Calculated properties

Task: estimate the DD-RSH-CAM result for a missing O atom (VO) in Ca3Ti2O7 (No. 36) (Wyckoff position 4a (0, 0.32, 0.55)) (remark: further charges may be stable).
Answer: trap level E_t − E_v (2+/+) 5.28 eV, trap depth E_c − E_t (2+/+) 0.01 eV, trap level E_t − E_v (+/0) 5.29 eV and trap depth E_c − E_t (+/0) 0.00 eV

Task: estimate the r2SCAN result for the (152) surface of GaAl4P5 (Imm2) (ending in GaAl4P5 over GaAl4P5, from the bulk band edges).
Answer: CBM depth below vacuum 3.96 eV

Q: What does HSE06 give for the (1 1 1) surface plane of BaSF (No. 12) (top layer SF, then 2 Ba, from the bulk band edges)?
A: The CBM depth below vacuum is 1.30 eV.

Task: estimate the r2SCAN with HSE06 band edges result for a Ca antisite on the Pd site (CaPd) in Ba2CaPd3O6 (No. 69) (defect on 16n (0.16, 0, 0.15), at its most favourable allowed chemical potentials).
Answer: defect formation energy at mid-gap 1.78 eV

Task: estimate the r2SCAN with HSE06 band edges result for a missing Cd atom (VCd) in Na4CdU3N8 (No. 166) (remark: further charges may be stable).
Answer: zero-phonon line for electron capture in charge state +2 1.69 eV, relaxation energy for electron capture in charge state +2 0.50 eV, average phonon energy ⟨ħω⟩ for electron trapping at a defect of charge +2 66 meV, S (Huang–Rhys, lower bound) for e⁻ capture at q = +2 7.6, classical barrier for electron capture by multiphonon emission at a center of charge +2 0.70 eV and emission peak energy for radiative electron capture in charge state +2 1.19 eV

Measurements on MnTe2O5 (Pbcn) find a volume of 15.40 Å³/atom (diffraction).
Q: What does r2SCAN+U give for MnTe2O5 (No. 60)?
A: The atomic volume is 15.5 Å^3/atom.

Task: estimate the r2SCAN result for the N–Al complex (NO–AlZr) in baddeleyite (zirconia) (remark: Al_Zr–N_O(+4) has rearranged away from the named sites).
Answer: trap level E_t − E_v (4+/3+) 0.37 eV

Q: What does HSE06 give for the (0001) surface plane of YNb3S6 (No. 193) (top layer a half-occupied layer of Y, then 3 S, from the bulk band edges)?
A: The CBM depth below vacuum is 1.46 eV.

Q: What does r2SCAN+rVV10 give for the (0001) surface plane of BiSb3Te6 (No. 160) (top layer Te, then Sb, Te, Sb, Te, Te and Bi, from the bulk band edges)?
A: The ionization energy is 4.83 eV.

Task: estimate the r2SCAN result for the (11-20) surface plane of UFe3B2 (No. 191) (top layer a half-occupied layer of Fe, then UFeB2).
Answer: azimuthally averaged tensile surface stress 1.2 N/m

Q: What does r2SCAN+rVV10 with HSE06 band edges give for an O atom occupying a P lattice site (OP) in AgIn3P2Te2 (No. 115) (remark: further charges may be stable)?
A: The N_unpaired (q = 0) is 1 and the N_unpaired (q = -1) is 0.00.

Task: estimate the r2SCAN with HSE06 band edges result for a N self-interstitial (N(i)) in Si2(CN2)N2 (No. 41).
Answer: N_unpaired (q = +1) 0.00, N_unpaired (q = 0) 1, N_unpaired (q = -1) 0.00, N_unpaired (q = -2) 1 and N_unpaired (q = -3) 0.00

Q: What does r2SCAN with HSE06 band edges give for a Hf antisite on the La site (HfLa) in lanthanum hafnate pyrochlore (remark: further charges may be stable)?
A: The N_unpaired (q = +1) is 0.00, the N_unpaired (q = 0) is 1, the N_unpaired (q = -2) is 1 and the N_unpaired (q = -3) is 0.00.

Q: What does r2SCAN with HSE06 band edges give for a missing Pb atom (VPb) in Pb3ZrTi2O9 (No. 25) (on the 2g position, fractional coordinates 0, 0.33, 0.0) (remark: further charges may be stable)?
A: The N_unpaired (q = -1) is 1 and the N_unpaired (q = -2) is 0.00.

Task: estimate the r2SCAN result for a dilute Ba atom occupying a Nb lattice site (BaNb) in Nb2CS MAX phase.
Answer: enthalpy of dissolution per solute atom at saturation 7.84 eV and relaxation volume ΔV_rel 18.8 Å³ per solute atom

Task: estimate the r2SCAN+rVV10 with HSE06 band edges result for a missing Ga atom (VGa) in CdGaSbSe (No. 160) (remark: further charges may be stable).
Answer: N_unpaired (q = +1) 0.00, N_unpaired (q = -1) 0.00 and N_unpaired (q = -2) 1

Q: What does HSE06 give for the Na–Na complex (NaCu–NaCu) in cuprite cuprous oxide (remark: shallow levels aren't counted)?
A: The q (only stable state) is 0 e.

Q: What does r2SCAN+rVV10 with HSE06 band edges give for a Cd antisite on the Te site (CdTe) in Cd3BeTe4 (No. 121)?
A: The trap level E_t − E_v (-/2-) is 2.00 eV and the trap depth E_c − E_t (-/2-) is 0.06 eV.

Q: What does r2SCAN give for the (010) surface of Sr13Al6Si8O (C2/m) (ending in Sr13Al6Si8O over Sr13Al6Si8O)?
A: The electron work function is 3.26 eV.

Q: What does HSE06 give for a P atom occupying a S lattice site (PS) in RbPt2S3 (No. 166)?
A: The trap level E_t − E_v (+/0) is 0.60 eV, the trap depth E_c − E_t (+/0) is 1.57 eV, the trap level E_t − E_v (0/-) is 1.24 eV and the trap depth E_c − E_t (0/-) is 0.93 eV.

Q: What does HSE06 give for the (2 -2 1) surface plane of Ca4HfN4 (No. 2) (top layer Ca4HfN4, then Ca4HfN4, from the bulk band edges)?
A: The ionization energy is 3.09 eV.

Q: What does HSE06 give for the Si–S complex (SiGa–SN) in wurtzite gallium nitride?
A: The binding energy for E_F at the VBM (energy released on pairing) is -0.76 eV, the binding energy for E_F at midgap (energy released on pairing) is -0.76 eV, the binding energy for E_F at the CBM (energy released on pairing) is -0.76 eV and the binding energy for neutral pair from neutral constituents (energy released on pairing) is -0.76 eV.

Q: What does CCSD(T) embedded in RPA+ give for Zr(i) diffusion in zinc blende boron nitride (net charge +4) (remark: In r2SCAN a form with the displaced host atom further from the guest, or the host further rearranged, lies up to 0.6 eV below the lowest compact form; this method missed its lab check)?
A: The migration barrier in all three dimensions is 3.85 eV.

Task: estimate the r2SCAN+rVV10 result for the (0 0 1) surface plane of Ga4Sb3As (No. 121) (top layer a half-occupied layer of Sb, then 2 Ga).
Answer: surface formation energy 0.88 J/m^2